Simulation summary

With DFT (PBEsol), we obtain for the (11-20) surface of La2RuAlO6 in R-3 (5.5 Å film) a largest on-site spin moment of 1.659 Bohr magnetons.
With r2SCAN meta-GGA, we obtain for Zn₁₄FeS₆Se₉ in P1 a largest on-site spin moment of 3.391 Bohr magnetons.
With TPSSh, we obtain for Ga₂₃GeSe₁₂S₁₂ in P31m a largest on-site spin moment of 0.167 Bohr magnetons.
With DFT (PBEsol), we obtain for BaCo₂F₆(112̄0) surface in P3̄1m (5.3 Å film) a largest on-site spin moment of 2.503 Bohr magnetons.
With DFT (PBEsol), we obtain for FrMnBr₃(101̄0) surface in P6₃/mmc (13.2 Å film) (remark: not the ground state) a largest on-site spin moment of 4.450 Bohr magnetons.
Calculations on RbCrSe₂(112̄0) surface in R3̄m (3.8 Å film) with optB88-vdW yield a largest on-site spin moment of 3.052 Bohr magnetons.
Calculations on a nanosheet of VTeSe₄ in C2/m (2 layers) with HSE06+D3(BJ) yield a largest on-site spin moment of 1.754 Bohr magnetons.
With HISS, we obtain for CoAs₂O₆(101̄1) surface in P3̄1m (12.1 Å film) (remark: not the ground state) a largest on-site spin moment of 2.759 Bohr magnetons.
With r2SCAN meta-GGA, we obtain for Co₂CuAl₃(110) surface in P4/mmm (6.0 Å film) (remark: doubtful) a largest on-site spin moment of 1.261 Bohr magnetons.
With MS-PBEl, we obtain for N_O in AlNbO₄ in F4̄3m (1 in 16) (remark: doubtful: differences from other cells or methods may come from unequal k-meshes, smearings or other settings) a largest on-site spin moment of 0.581 Bohr magnetons.
With DFT (PBEsol), we obtain for ZrTiMoO₆ in P1 a largest on-site spin moment of 1.410 Bohr magnetons.
Calculations on W_Ti in ramsdellite TiO₂ (1 in 8) with r2SCAN+rVV10 (remark: doubtful: differences from other cells or methods may come from unequal k-meshes, smearings or other settings) yield a largest on-site spin moment of 0.536 Bohr magnetons.
With r2SCAN meta-GGA, we obtain for neutral Fe_La in La₂FeSnO₆ in R3̄ (40-atom cell) (remark: not the ground state; doubtful: the run may have ended in a false, metastable or unconverged electronic or spin state) a largest on-site spin moment of 3.674 Bohr magnetons.
Calculations on NiAg₂Cu₄(112̄0) surface in R3m (4.0 Å film) with HSE06 hybrid DFT yield a largest on-site spin moment of 0.941 Bohr magnetons.
Calculations on Na₂AuCoO₄ in Amm2 with r2SCAN+rVV10 (remark: not the ground state) yield a largest on-site spin moment of 1.619 Bohr magnetons.
Calculations on Mn₃As in P2₁/m with r2SCAN meta-GGA (remark: doubtful) yield a largest on-site spin moment of 4.056 Bohr magnetons.
With HSE06 hybrid DFT, we obtain for RbNdS₂ in R3̄m a largest on-site spin moment of 2.834 Bohr magnetons.
With HSE06 hybrid DFT, we obtain for the (100) surface of Cs2MnF2Cl4 in I4/mmm (3.4 Å film) a largest on-site spin moment of 2.837 Bohr magnetons.
Calculations on Al substituting for Pt in CaPtF6 in R-3 (1 in 4) with r2SCAN meta-GGA yield a largest on-site spin moment of 0.138 Bohr magnetons.
With HSE06 hybrid DFT, we obtain for trirutile Ta₂VO₆(100) surface (9.5 Å film) (remark: not the ground state) a largest on-site spin moment of 2.595 Bohr magnetons.
Calculations on Ba₂LaRuO₆ in P1̄ with HISS (remark: not the ground state; doubtful: differences from other cells or methods may come from unequal k-meshes, smearings or other settings) yield a largest on-site spin moment of 2.016 Bohr magnetons. Experiment gives it an ordered moment of 1.96 μB (powder, for Ru, neutron diffraction).
Calculations on Li2MnZrSe4 in P2/m with HSE03 (remark: not the ground state) yield a largest on-site spin moment of 4.587 Bohr magnetons.
With HSE06 hybrid DFT, we obtain for a nanosheet of AuCoF₆ in P1̄ (1 layer) a largest on-site spin moment of 3.147 Bohr magnetons.
Calculations on C_O (site 4 of 5) in monoclinic InVO₄ in C2/m (1 in 16) with DFT-LDA (remark: doubtful: differences from other cells or methods may come from unequal k-meshes, smearings or other settings) yield a largest on-site spin moment of 1.398 Bohr magnetons.
Calculations on a neutral H vacancy in Sc2CrH6 in Fm-3m (36-atom cell) with r2SCAN meta-GGA (remark: doubtful: the result may have an error that comes from the set-up or the analysis) yield a largest on-site spin moment of 0.085 Bohr magnetons.
Calculations on a (100)-oriented film of Sr₂NiO₃Cl (about 8 Å thick) with r2SCAN meta-GGA yield a largest on-site spin moment of 0.933 Bohr magnetons.
Calculations on Lu substituting for Ca in CaWO4 in C2/c (1 in 4) with HISS (remark: doubtful: differences from other cells or methods may come from unequal k-meshes, smearings or other settings) yield a largest on-site spin moment of 0.477 Bohr magnetons.
With DFT (PBEsol), we obtain for MnWO₄ in Cmcm (remark: not the ground state) a largest on-site spin moment of 4.156 Bohr magnetons. Experiment gives MnWO4 (P2/c) an ordered moment of 4.6 μB (for Mn, at a low temperature, by neutron powder diffraction, on a polycrystal).
Calculations on Co substituting for Sn in alpha-Sn in Fd-3m (1 in 32) with AM05 yield a largest on-site spin moment of 1.193 Bohr magnetons.
Calculations on CuGeO₃ in P2₁/c with r2SCAN+D3(BJ) yield a largest on-site spin moment of 0.698 Bohr magnetons.
Calculations on Ba2FeGe2O7 in P-421m with mBEEF yield a largest on-site spin moment of 3.607 Bohr magnetons.
With PBEsol+U, we obtain for Na₂MnNiO₄ in P2/m a largest on-site spin moment of 3.072 Bohr magnetons.